Computed values

Crystal	Symmetry	System	Theory	Volume [Å³ per atom]	expt.
BAl2N3	Cc	(100) in-plane biaxial strain of -2%	PET-MAD-S 1.6 (machine-learned potential)	8.4	-
SnCdK2S4	C2	-	WC	28.1	-
CaCl2	P42/mnm	-	PET-MAD-S 1.6 (machine-learned potential)	28.6	CaCl2 (Pnnm): volume 28.09 Å³/atom (diffraction)
LiNa3Cs2P2	Pm	-	r²SCAN	30.4	-